Computed values

At the SCAN0 level, HCdOF (space group Pmn21) shows a theoretical energy gap of 4.66 eV.
According to GGA-PBEsol, Co3GeSi (space group Cmcm) (ferromagnetic (100) sheets with alternating magnetization) has a ρ of 7.943 g/cm^3 and an average distance from each atom to its closest neighbor of 2.289 Å.
According to mBEEF, V2TiSi2C5 (space group P3m1) (+1% biaxial strain in the (0001) plane) has a cell volume per atom of 11.4 Å3/atom.
According to DFT-LDA, Li (space group Im-3m) has a DOS near EF (about ±0.2 eV) of 0.487 states/eV per atom, a mean Fermi speed of 8.132 10⁵ m/s, a G_VRH of 4.25 GPa, an isotropic Young's modulus in the Voigt–Reuss–Hill (VRH) scheme of 11.65 GPa, an elastic constant C11 of 15.80 GPa and an elastic constant C12 of 14.57 GPa. In the lab, it shows a shear modulus of 4.4 GPa (Voigt-Reuss-Hill average of measured elastic constants), a Young's modulus of 7.82 GPa (acoustic pulse-echo), a C11 of 13.5 GPa (cubic, single crystal, 298 K, adiabatic) and a C12 of 11.3 GPa (single crystal).
According to r²SCAN, FeSnPb (space group Ima2) (ferromagnetic (001) sheets with alternating magnetization) has a ρ of 10.06 g/cm^3 and an average distance from each atom to its closest neighbor of 2.816 Å.
At the SevenNet-0 (machine-learned potential) level, BaSrAg2BiSb (space group Imm2) shows a bulk modulus B of 36 GPa.
At the SevenNet-0 (machine-learned potential) level, ordered ZnSe0.75S0.25 (space group P-43m) shows a G_VRH of 23.74 GPa, an isotropic Young's modulus in the Voigt–Reuss–Hill (VRH) scheme of 63.05 GPa, an elastic constant C11 of 80.07 GPa, an elastic constant C12 of 51.61 GPa, an elastic constant C44 of 33.45 GPa and a Poisson's ratio (Voigt–Reuss–Hill average) of 0.328.
At the r²SCAN level, NaTiS2 (space group P-3m1) (at p = 5 GPa) shows a DOS near EF (about ±0.2 eV) of 0.566 states/eV per atom and a mean Fermi speed of 3.342 10⁵ m/s.
At the GGA-PBEsol level, ordered ScHf0.5Zr1.5Zn3 (space group I4mm) shows a cell volume per atom of 17.7 Å3/atom.
According to r²SCAN, CaGa4O7 (space group C2/c) has an electron effective mass of 0.37 m0.
According to MACE-MPA-0 (machine-learned potential), ordered Hf0.5Zr0.5V3Ge2 (space group Amm2) (-1.2% isotropic strain within the (001) plane) has an elastic strain energy of 3.475 meV atom⁻¹ and an average in-plane stress (tensile positive) of -3.136 GPa.
According to GGA-PBEsol, Si4CSn3 (space group Pmm2) ((001)-plane biaxial strain: +2%, cell clamped out of plane) has a theoretical energy gap of 0.00 eV.
According to DFT-LDA, alpha-oxygen (O) (under uniaxial strain of +2% in the [010] direction, other dimensions fixed) (remark: doubtful: a reported test of magnetic order or of stability may not show what is said of it) has a magnetization M of 1.00 μ_B/atom.
At the sX-LDA level, Zr4S2Se5Te (space group P3m1) (-1.5% biaxial strain in the (0001) plane) shows a DOS near EF (about ±0.4 eV) of 0.173 states/eV per atom.
At the GGA-PBEsol level, Ga2Al3NSb4 (space group R3m) shows an E_form of -0.01 eV/atom.
According to r²SCAN, BaCr2O5 (space group Pmmn) has a bulk modulus B of 74 GPa.